Within rev-vdW-DF2, Ca3SeC3 (P-6m2) (remark: doubtful) is found to have an average electron effective mass of 1.28 m₀.

orthorhombic ordered Sc₀.₅Al₀.₅N (#38) was studied in PBE0, where its theoretical direct band gap equals 2.471 eV.

cubic Ti₆CuPd (#200) was studied in r2SCAN+SOC, where its V/N equals 16 Å3/atom.

Within AM05, MgMnSn (P4/nmm) is found to have a net magnetic moment μ of 0.8 μB per atom.

BaCo2Si2 (I4/mmm) was studied in DFT (LDA), where its density of states within about 0.2 eV of the Fermi energy equals 0.367 states/eV per atom.

Within DFT (r2SCAN), CsBeAs (C2/m) is found to have an avg. NN distance at the Be site (5 neighbors) of 2.243 Å.

monoclinic TaWGe₂ (#6) was studied in WC, where its density of states within about 0.2 eV of the Fermi energy equals 0.523 states/eV per atom and its mean carrier speed at the Fermi energy equals 5.018 10⁵ m/s.

triclinic ScBiS₂ (#1) was studied in DFT-PBEsol, where its formation energy equals -1.3 eV atom⁻¹.

hexagonal Li₅Se (#189) was studied in DFT-PBEsol (remark: without LO-TO splitting), where its top zone-centre optical mode equals 420 cm⁻¹.

orthorhombic NbMoRuPt (#47) was studied in WC+SOC, where its theoretical bandgap equals 0.0 eV.

Within EAM (force field), tetragonal WPt₂Cu (#123) (+0.75% biaxial strain in the (100) plane) is found to have a strain-induced change in total energy of 1.504 meV atom⁻¹ and a half-trace of the in-plane stress tensor (compression negative) of 2.170 GPa.

orthorhombic MoZnB₄ (#71) was studied in DFT-PBEsol, where its density equals 6.500 g/cm^3, its mean NN distance equals 1.930 Å, its unit cell dimension a equals 2.991 Å, its unit-cell parameter b equals 5.200 Å, its lattice constant c equals 6.721 Å and its avg. NN distance at the Zn site (12 neighbors) equals 2.410 Å.

trigonal PtSSe (#156) (at 6 GPa) was studied in r2SCAN+D3(BJ), where its lowest zone-center optical phonon frequency (negative if imaginary) equals 40.43 cm⁻¹.

bulk Janus 3R-MoSSe (-1.5% biaxial strain in the (0001) plane) was studied in GFN1-xTB (tight binding) (remark: doubtful: it relaxed to a cell whose proportions differ from the given one's by over 8%), where its V/N equals 18 Å3/atom.

trigonal Ba₂Zn₂O₂SeTe (#156) was studied in SevenNet-0 (machine-learned potential), where its V/N equals 25 Å3/atom.

Within PET-MAD-S 1.6+D3(BJ) (machine-learned potential), PoTeSe4 (P2/m) (+5.4% shear strain between [100] and [010]) (remark: without LO-TO splitting) is found to have a top zone-centre optical mode of 224 cm⁻¹.

Within hybrid DFT (HSE06), tetragonal ordered Ge₀.₁Si₀.₉ (#82) is found to have a theoretical bandgap of 1.1 eV.

hexagonal Ru₂Si (#189) (on the lattice of Co2Si) was studied in DFT (r2SCAN), where its mean NN distance equals 2.252 Å and its mean first-shell distance ⟨R⟩ for the Ru site equals 2.526 Å.

Within PET-OMAD-S (machine-learned potential), orthorhombic ordered Ta₂W₀.₅Mo₀.₅Ru (#38) is found to have an isotropic shear modulus μ (Hill approximation) of 102.7 GPa, a polycrystalline Young's modulus (Hill) of 270.0 GPa, a Poisson's ratio (Hill) of 0.315, a polycrystalline longitudinal sound velocity of 4.919 km/s, a transverse wave speed cT in a polycrystalline solid of 2.557 km/s and a θD from the mean sound velocity of 338.5 K.

tetragonal BaPdSnSi₂ (#107) (+4.5% shear strain between [001] and [110]) was studied in WC+SOC, where its density of states within about 0.2 eV of the Fermi energy equals 0.361 states/eV per atom.

MgGaAl (Imma) was studied in HISS, where its theoretical bandgap equals 0.0 eV.

orthorhombic SiO₂ (#72) (-3.6% uniaxial strain along [100]) was studied in DFT-PBEsol (remark: without LO-TO splitting), where its top zone-centre optical mode equals 1203 cm⁻¹. Experimentally, unstrained SiO2 (P42/mnm) has a highest zone-centre phonon of 966.2 cm⁻¹ (Raman).

Within DFT-PBEsol, MgCdZn2Te3S (Cm) is found to have an average electron effective mass of 0.11 m₀.

rhombohedral ScPt₂Ga₄ (#166) was studied in DFT-PBEsol, where its formation energy equals -0.8 eV atom⁻¹.